- rock-salt niobium monocarbide (space group Fm-3m): PBEsol length of lattice vector a 4.450 Å; vs expt.: a = 4.44 Å (NaCl type)
- AuCsO (space group Cmcm): r²SCAN length of lattice vector a 5.835 Å, unit-cell edge length b 10.68 Å, lattice parameter c 5.930 Å, volumetric mass density 6.215 g/cm^3, mean distance to the closest neighbouring atom 2.346 Å, separation of the closest pair of atoms 2.024 Å; vs expt.: AuCsO (tetragonal, KAgO type, I-4): density 7.21 g/cm³ (X-ray)
- Al2GaAs2P (space group P3m1): r²SCAN length of lattice vector a 3.966 Å, lattice parameter c 9.706 Å
- Al2SrB2O7 (space group R32): PBEsol length of lattice vector a 4.905 Å, lattice parameter c 24.14 Å; vs expt.: a = 4.904, c = 23.935 Å (diffraction)
- GeSb2Se4 (space group R3m), As-for-Se substitution (next to 3 Sb), site fraction 1/16: rev-vdW-DF2 length of lattice vector a 3.999 Å, lattice parameter c 38.81 Å, average bond length at the dopant site (3 nearest neighbors) 2.758 Å, change in average atomic volume -1.422 %
- zinc tin arsenide (space group R3m): r²SCAN length of lattice vector a 4.153 Å, lattice parameter c 20.33 Å
- antimony (space group C2/m), with -1% equibiaxial strain applied parallel to (10-10): PBE length of lattice vector a 7.645 Å, unit-cell edge length b 4.335 Å, lattice parameter c 4.586 Å
- rutile hafnia: PBE length of lattice vector a 4.881 Å, lattice parameter c 3.238 Å, volumetric mass density 9.064 g/cm^3, mean distance to the closest neighbouring atom 2.104 Å, separation of the closest pair of atoms 2.104 Å; vs expt.: HfO2 (phase not stated): density 10.108 g/cm³ (X-ray diffraction)
- TaSiC2 (space group P3m1): PBE length of lattice vector a 3.216 Å, lattice parameter c 16.65 Å
- BiZn (space group Pbca), Pb-for-Bi substitution, 6.25% Pb-doped: LDA length of lattice vector a 6.302 Å, unit-cell edge length b 7.865 Å, lattice parameter c 8.158 Å, average bond length at the dopant site (5 nearest neighbors) 2.790 Å, change in average atomic volume -0.288 %
- beta-molybdenum ditelluride: PBE+D3(BJ) length of lattice vector a 6.331 Å, unit-cell edge length b 3.469 Å, lattice parameter c 13.31 Å; vs expt.: a = 6.328, b = 3.475, c = 13.861 Å (1T' monoclinic, single crystal, synchrotron XRD, on the paper's own axes)
- In2CuAgTe4 (space group I-4), Pb-for-In substitution (site 1 of 2), site fraction 1/8: PBE length of lattice vector a 6.451 Å, lattice parameter c 12.84 Å, average bond length at the dopant site (4 nearest neighbors) 3.020 Å, change in average atomic volume 1.197 %